Calculated properties

With r2SCAN, we obtain for ZrSi5Ge6 (P3m1, no. 156) (remark: doubtful: the gap is so narrow that the bands may be inverted) a hole mass (harmonic mean over directions) of 0.238 m_e. Calculations on NiTiGe (Pnma, no. 62) with r2SCAN yield a volume of 13.7 Å³ per atom. Calculations on Al2FeCrGe2 (P-4m2, no. 115) (under biaxial strain of +3% in the (100) plane, other dimensions fixed) with PBEsol yield a density of states within about 0.2 eV of the Fermi level of 0.458 states/eV per atom, a spin polarisation near the Fermi level of -37.20 %, a largest spin moment on one atom of 1.917 μB, an energy relative to the unstrained cell of 24.08 meV/atom and a mean in-plane stress, positive in tension of 8.368 GPa. With LDA, we obtain for ZrS3 (P21/m) (-2% biaxial strain in the (001) plane) a volume of 19.0 Å³ per atom. With GFN1-xTB (tight binding), we obtain for In2GaN3 (Cm) an elastic Debye temperature of 319.8 K. Calculations on CaFCl (P4/nmm, no. 129) (-1.5% biaxial strain parallel to (001)) with optB88-vdW yield a volume of 17.1 Å³ per atom. When unstrained CaFCl (P4/nmm) is measured, the volume is 17.23 Å³/atom (diffraction). With r2SCAN, we obtain for AlYO3 (R32, no. 155) (+2.4% [1-100] uniaxial strain, lateral dimensions fixed) a mean electron effective mass of 0.52 electron masses. With PBEsol, we obtain for FeRbF4 (P4/mmm, no. 123) (under biaxial strain of +3% in the (001) plane, other dimensions fixed) a net magnetic moment of 0.00 μB per atom. With HSE06@PBE, we obtain for a two-dimensional (2D) nanosheet of Ga4SSe2Te3 a calculated smallest direct gap of 0.771 eV. Calculations on chalcopyrite GaAgS2 (at 2 gigapascals) with PBEsol yield a volume of 20.4 Å³ per atom. As measured, GaAgS2 (I-42d) at ambient pressure has a volume of 21.30 Å³/atom (diffraction). With MACE-MPA-0 (machine-learned potential), we obtain for Si2GeSn (P-4m2, no. 115) (uniaxial strain ε = -2% along [001]) an energy relative to the unstrained cell of 1.918 meV/atom and a uniaxial stress, positive in tension of -1.244 GPa. Calculations on BiRbK2Cl6 (Fm-3m, no. 225) with r2SCAN yield a density of 2.559 g/cm³, a mean distance to the nearest neighbour of 3.005 Å, a lattice constant a of 11.50 Å and a mean distance from the Cl site to its 2 nearest neighbours of 2.874 Å. Calculations on MoZrHf2N4 (P3m1, no. 156) (uniaxial strain ε = +2.4% along [11-20]) with PET-OMAD-S (machine-learned potential) yield a volume of 11.5 Å³ per atom. Calculations on NbTi3N4 (I4/mmm, no. 139) (+0.5% biaxial strain parallel to (110)) with PBE yield a lattice constant a of 4.301 Å, a lattice constant c of 8.631 Å, a density of 6.086 g/cm³, a mean distance to the nearest neighbour of 2.138 Å, a shortest distance from Ti to its first shell of neighbours of 2.118 Å and a longest distance from Ti to its first shell of neighbours of 2.158 Å. With MACE-MPA-0 (machine-learned potential), we obtain for Al4PN3 (Cm, no. 8) an elastic Debye temperature of 698.5 K. With LDA, we obtain for In2GaPAs2 (I-4m2, no. 119) a formation energy of -0.24 eV per atom. Calculations on Bi3TiAl2O9 (P4/mmm) with PBEsol yield a density of 8.658 g/cm³, a mean distance to the nearest neighbour of 2.040 Å, a lattice constant a of 3.825 Å, a lattice constant c of 11.44 Å and a mean distance from the Bi site to its 12 nearest neighbours of 2.704 Å. Calculations on Nb2Pd3S8 (Pbam, no. 55) (at the lattice parameters of Pd3Nb2Se8) with r2SCAN+rVV10 (remark: doubtful: a control may not isolate what it is meant to, or may not be quite as described) yield a hole mass (harmonic mean over directions) of 0.972 m_e. With HSE06@PBE, we obtain for Li2CdZnP2 (R3m) (-1% biaxial strain in the (0001) plane) a calculated smallest direct gap of 1.870 eV. With PBEsol, we obtain for AuLaO2 (R-3m, no. 166) (at 10 gigapascals) a lowest optical phonon at the zone centre (negative if imaginary) of 82.02 cm⁻¹, a mean electronic relative permittivity of 5.577 and a long-wavelength refractive index (mean over directions) of 2.361. With RPBE, we obtain for Ta2Se5 (C2/m) (remark: doubtful: it relaxed to a cell whose proportions differ from the given one's by over 8%) a density of states within about 0.2 eV of the Fermi level of 0.102 states/eV per atom. Calculations on Mo2Se3Te (P3m1, no. 156) with LDA (remark: doubtful) yield a mean electronic relative permittivity of 15.77 and a long-wavelength refractive index (mean over directions) of 3.971. Calculations on TiCuRbN2 (P-4m2, no. 115) (uniaxial strain ε = -1.5% along [100]) with PBEsol yield a volume of 16.3 Å³ per atom. Calculations on Ge4SSe3 (P4/mmm, no. 123) with PET-MAD-S 1.6 (machine-learned potential) yield a formation energy of -0.14 eV per atom. Calculations on PdNiGe2 (Pmn21) (+4.5% uniaxial strain along [001], other dimensions held) with PBEsol yield a mean distance to the nearest neighbour of 2.437 Å, a shortest distance from Ni to its first shell of neighbours of 2.451 Å and a longest distance from Ni to its first shell of neighbours of 2.971 Å. Calculations on AlFeBi2O6 (R3, no. 146) with PBE yield a formation energy of -1.59 eV per atom. Calculations on Ag5Cu2In5 (P3m1) with LDA yield a density of states within about 0.4 eV of the Fermi level of 0.349 states/eV per atom. Calculations on InSc2N3 (P-3m1, no. 164) (at 4.5 gigapascals) with PBE yield a change in volume of -2.274 %. Calculations on GaSn3 (Fm-3m) with r2SCAN yield a formation energy of 0.26 eV per atom. With MACE-MPA-0 (machine-learned potential), we obtain for Ni6CoMn (P4/mmm, no. 123) a volume of 11.2 Å³ per atom. Calculations on Ti2N2O (Cmc2_1, no. 36) with PBEsol yield a density of 2.849 g/cm³, a mean distance to the nearest neighbour of 1.845 Å, a lattice constant a of 10.03 Å, a lattice constant b of 5.982 Å, a lattice constant c of 5.428 Å and a mean distance from the Ti site to its 4 nearest neighbours of 1.881 Å. With LDA, we obtain for Mn2OS (R-3m, no. 166) (ferromagnetic) a net magnetic moment of 2.02 μB per atom.